DFT results

LuFe2CoC (P4/mmm), on the lattice of ScFe2CoC
functional: rVV10
remark: doubtful: the result may owe much to the strain of another method's geometry
largest local spin magnetic moment μ_spin: 0.789 μB

L11 PtCu (R-3m)
functional: DFT-HSE06
near-Fermi-level density of states (DOS, window half-width ≈ 0.2 eV): 0.262 states/eV per atom
average band velocity magnitude at EF: 11.67 10⁵ m/s

Mn6NiBi2 (P-62m), -2% biaxial strain in the (10-10) plane
functional: DFT-HSE06
near-Fermi-level density of states (DOS, window half-width ≈ 0.2 eV): 0.182 states/eV per atom
largest local spin magnetic moment μ_spin: 4.487 μB
energy difference ΔE with respect to the unstrained lattice: 3.716 meV per atom
half-trace of the in-plane stress tensor (compression negative): -1.496 GPa

AuCl3 (P21/c), -1.5% uniaxial strain along [100]
functional: HSEsol
computed band-gap energy: 2.52 eV

Hf2CAs (P63/mmc)
functional: DFT-HSE06
average volume per atom: 15.8 Å³ per atom

Ba2SnTiO6 (Fm-3m)
functional: rigid-ion Morse (force field)
average volume per atom: 13.4 Å³ per atom

NbTa2Fe3 (P4/mmm)
functional: DFT-PBEsol
transverse sound velocity vt of the polycrystalline aggregate: 2.351 km s⁻¹
Debye characteristic temperature from elastic data: 328.0 K

Ba2FeZnN (P4/mmm)
functional: SevenNet-l3i5 (machine-learned potential)
remark: not the ground state; without LO-TO splitting
highest Γ-point phonon frequency: 394 cm-1

C10H8I2N2Pt (C2/c), at 1 GPa
functional: PET-OMat-S+D3(BJ) (machine-learned potential)
remark: doubtful: it relaxed to a cell whose proportions differ from the given one's by over 8%
average volume per atom: 11.6 Å³ per atom
expt.: C10H8I2N2Pt (C2/c) at ambient pressure: volume 13.24 Å³/atom (295 K, diffraction)

C12H14N2O2Se4 (P21/c)
functional: DSH+SOC
computed band-gap energy: 2.88 eV

Sn3Sb2Se6 (P-31m), +2.25% shear strain between [11-20] and [0001]
functional: DFT-r2SCAN
near-Fermi-level density of states (DOS, window half-width ≈ 0.4 eV): 0.138 states/eV per atom
energy difference ΔE with respect to the unstrained lattice: 1.162 meV per atom
shear stress component: 0.582 GPa

C5H3I2N (Fmm2), +1.5% uniaxial strain along [100]
functional: r2SCAN+D3(BJ)
me*: 0.88 m₀

montroydite (mercuric oxide), -1.6% biaxial strain in the (010) plane
functional: HSE06+D3
a-axis length: 6.546 Å
b-axis length: 5.812 Å
lattice constant c: 3.566 Å
volumetric mass density: 10.60 g/cm³
average distance from each atom to its closest neighbor: 2.027 Å
min. Hg–1NN distance: 2.027 Å
expt.: HgO (Pnma): a = 6.612, b = 5.52, c = 3.521 Å (on the paper's own axes); unstrained HgO (Pnma): density 11.14 g/cm³ (293 K, red form)

TiHf2VO8 (C222)
functional: DFT-r2SCAN
average volume per atom: 12.6 Å³ per atom

GaB4N2P3 (R3m)
functional: GFN1-xTB (tight binding)
computed band-gap energy: 0.00 eV

Hf4NbFe5 (P4/mmm), spins alternating (110) planes
functional: MGGAC
magnetic moment per atom: 0.00 μB per atom